DFT results

PBE run on PtTiSeS2Te, 2D form finished: mixing enthalpy ΔH_mix with respect to TiPtSe3Te and TiPtS3Te in the same 2D structure = -20.61 meV per atom
revTPSS run on PbSnSi4C5Ge (space group #6) (remark: doubtful: it includes the strain energy of another functional's geometry) finished: mixing enthalpy with respect to Pm Sn2Si4C5Ge and Pm Pb2Si4C5Ge = -9.667 meV per atom
PBE run on L10 FePt (space group P4/mmm), (110) surface, 9.5 Å film (remark: doubtful) finished: electron spin polarization in an energy window around EF = -48.56 %
PBEsol run on ordered NiP0.5As0.5 (space group #187) finished: lowest zone-center optical phonon frequency (negative if imaginary) = 109.8 cm⁻¹
r2SCAN run on beta-silicon nitride finished: calculated Eg = 4.90 eV; vs measured: Si3N4 (amorphous): band gap 5.0 eV (approximate value)
PBEsol run on GeHf5N8 (space group #6) finished: heat of formation = -1.37 eV atom⁻¹
PET-MAD-S 1.6 (machine-learned potential) run on In2GaB3Al2P8 (space group #6) finished: incompressibility = 95 GPa
PBEsol+D3(BJ) run on In4Te2SeS (space group Pm), sheet, 1 layer (remark: doubtful: it includes the strain energy of another functional's geometry) finished: heat of formation = -0.21 eV atom⁻¹
PBE+D3(BJ) run on ZrMoS4 (space group Pmmn), sheet, 1 layer finished: average nearest-neighbour interatomic distance = 2.450 Å, vertical height h between the lowest and highest atoms = 3.206 Å, lattice parameter a = 3.314 Å, unit-cell edge length b = 5.857 Å
r2SCAN+D3(BJ) run on ordered WS1.75Se0.25 (space group #156), neutral v_W defect (site 1 of 4), supercell size: 48 atoms (remark: doubtful: the moment doesn't fit the electron count, so bands are partly filled on this k-mesh) finished: total spin moment ms of the cell = 1.291 Bohr magnetons, highest spin magnetic moment among all atomic sites = 0.102 Bohr magnetons
rev-vdW-DF2 run on GeBiSbTe4 (space group R3m), neutral Te-on-Sb antisite, 28-atom cell, from the pure elements finished: energy of formation = 0.89 eV
LDA run on PtSnSe4 (space group #10), 2D form, 2-layer slab finished: calculated Eg = 0.63 eV
PBEsol run on RuZrSr2O6 (space group #87) finished: lattice parameter a = 5.628 Å, lattice parameter c = 8.070 Å, ρ_calc = 6.022 g/cm3, average nearest-neighbour interatomic distance = 2.108 Å, mean interatomic distance between strontium and its 12 nearest neighbouring atoms = 2.834 Å
PBEsol run on MnFeCo2 (space group Immm), (010) surface, 4.1 Å film (remark: doubtful: it includes the strain energy of another functional's geometry) finished: surface formation energy = 2.79 J m⁻²
PBEsol run on cuprous nitride (space group #221), neutral v_N defect, 32-atom simulation cell, Cu-rich chemical potentials finished: energy of formation = 2.32 eV
PBEsol run on CsCrS2 (space group R-3m), Br substituting for S, 1 in 14 (remark: doubtful: the moment doesn't fit the electron count, so bands are partly filled on this k-mesh) finished: total spin moment ms of the cell = 21.55 Bohr magnetons, highest spin magnetic moment among all atomic sites = 2.800 Bohr magnetons
EAM (force field) run on AlMo3 (space group #71) finished: incompressibility = 168 GPa
HSE06@PBE run on ordered AlAs0.5P0.5(11-20) slab (space group #156), 5.9 Å thick finished: calculated minimum vertical band gap = 1.861 eV
PET-MAD-S 1.6 (machine-learned potential) run on Au (space group Im-3m) finished: C11 = 107.0 GPa, C12 = 124.8 GPa, C44 = 51.37 GPa
PBEsol run on WTaO4(110) slab (space group #109), 9.8 Å thick finished: average nearest-neighbour interatomic distance = 1.954 Å, separation of the film's two opposite outermost atomic planes = 10.08 Å, shortest interatomic contact = 1.881 Å
PBE+D4 run on SrBaF2Cl2(110) slab (space group #74), 6.5 Å thick finished: ionization potential (IP) = 6.53 eV
MACE-MPA-0+D3(BJ) (machine-learned potential) run on Ga5AlAs6 (space group C222) finished: G_VRH = 36.45 GPa, Young's modulus (Voigt–Reuss–Hill average) = 94.29 GPa, maximum zone-centre vibrational frequency of the computational cell = 348.6 cm⁻¹, ν (Hill average) = 0.293, Vickers hardness predicted by an empirical model = 5.503 GPa, polycrystalline longitudinal sound velocity = 4.994 km/s
PBE run on Fe2CoNi (space group P4/mmm) finished: volume = 11.5 Å3/atom
revPBE run on RhMn, film, in (110) orientation,, film thickness ~8 Å finished: magnetic moment = 2.01 μ_B/atom
r2SCAN run on titanium(IV) sulfide(100) slab (space group #29), 12.2 Å thick finished: electron affinity (EA) = 3.96 eV
rVV10 run on alpha-Sr3P2O8 (space group #166) finished: calculated max. energy gap near EF = 5.495 eV, calculated electronic gap between occupied and empty levels = 5.495 eV
r2SCAN run on Mo2TiSi6 (space group #21) finished: DOS within ~0.2 eV of EF = 0.338 states/eV per atom
r2SCAN run on orthorhombic dicalcium germanide finished: lattice parameter a = 7.657 Å, unit-cell edge length b = 4.840 Å, lattice parameter c = 9.022 Å; vs measured: a = 7.734, b = 4.834, c = 9.069 Å (diffraction, on the paper's own axes)
PBEsol+D3 run on AgKCsSbCl6 (space group #216) finished: heat of formation = -1.63 eV atom⁻¹
PBE run on Sn2TiHfS8 (space group #12), Sb_S defect (next to 1 Hf and 2 Sn), substituted fraction x = 1/16 finished: lattice parameter a = 13.04 Å, unit-cell edge length b = 7.863 Å, lattice parameter c = 7.248 Å, mean dopant-site bond length (CN = 3) = 2.532 Å, ΔV/V (per-atom volumes) = 8.317 %
MACE-MPA-0+D3(BJ) (machine-learned potential) run on ZnSn3O4 (space group #25) finished: lowest zone-center optical phonon frequency (negative if imaginary) = 61.92 cm⁻¹
PBE+D3(BJ) run on Ti4S4TeSe3 (space group #156) finished: DOS within ~0.4 eV of EF = 0.329 states/eV per atom